Calculated properties

Task: estimate the SevenNet-0 (machine-learned potential) result for tetrataenite (NiFe).
Answer: volume per atom 11 Å³ per atom
Experiment gives it a volume of 11.49 Å³/atom (diffraction).